[PBE+D3(BJ)] trigonal MoReS3Se (P3m1, #156), -3% biaxial strain parallel to (0001): unit-cell edge length a = 3.041 Å, unit-cell parameter c = 12.62 Å, crystallographic density D_x = 7.515 g/cm^3, mean nearest-neighbour distance = 2.408 Å, shortest bond length from Re to its first coordination sphere = 2.358 Å, longest Re–neighbour distance in the first coordination sphere = 2.593 Å
[WC] rhombohedral Ga6AlP4As3 (R3m, #160): volume = 21.6 Å^3/atom
[DFT-PBEsol] half-Heusler titanium cobalt antimonide: volume = 16.4 Å^3/atom
[rev-vdW-DF2] Sn2AsBr (Pmn21), +1% biaxial strain in the (010) plane: orientationally averaged effective hole mass (harmonic average) = 0.331 m_e, ΔE vs. the undeformed cell = 0.864 meV per atom, avg. in-plane stress (+ = tension) = 0.495 GPa
[EDIP (force field)] 27R-silicon carbide, -1.6% uniaxial strain parallel to [1-100]: volume = 10.3 Å^3/atom; vs experiment: unstrained SiC (27-layer polytype, R3m): volume 10.34 Å³/atom (diffraction)
[DFT-PBE] silicon: crystallographic density D_x = 2.281 g/cm^3, mean nearest-neighbour distance = 2.368 Å, unit-cell edge length a = 5.469 Å, shortest interatomic distance involving Si = 2.368 Å; vs experiment: density 2.33 g/cm³ (cubic, 298 K), a = 5.43 Å (diamond, 300 K)
[SevenNet-l3i5 (machine-learned potential)] tetragonal CrMnSe2 (P4/mmm, #123): G_Hill = 25.28 GPa, VRH Young's modulus = 63.16 GPa, C11 = 77.05 GPa, C12 = 38.97 GPa, C13 = 14.75 GPa, C33 = 87.47 GPa
[PET-MAD-S 1.6 (machine-learned potential)] hexagonal TiVMo2N4 (P-6m2, #187), under +1.5% shear between [11-20] and [0001]: ΔE vs. the undeformed cell = 1.204 meV per atom, shear stress = 2.686 GPa
[DFT-PBEsol] Sc2Pd3Al3 (P-4m2), +1.5% biaxial strain in the (001) plane: out-of-plane strain ε_⊥ for the (001) orientation = -1.856 %
[DFT-PBEsol] tetragonal MnAu2 (I4/mmm, #139), +2.4% biaxial strain parallel to (001): out-of-plane strain ε_⊥ for the (001) orientation = -2.631 %
[PET-MAD-S 1.6 (machine-learned potential)] tetragonal GeBiSbSe4 (I-4m2, #119): lowest optical phonon frequency at Γ (imaginary shown as negative) = -147.3 cm^-1
[MACE-MPA-0 (machine-learned potential)] orthorhombic NbTi3O8 (C222, #21), +1% biaxial strain parallel to (001): ΔE vs. the undeformed cell = 1.372 meV per atom, avg. in-plane stress (+ = tension) = 1.775 GPa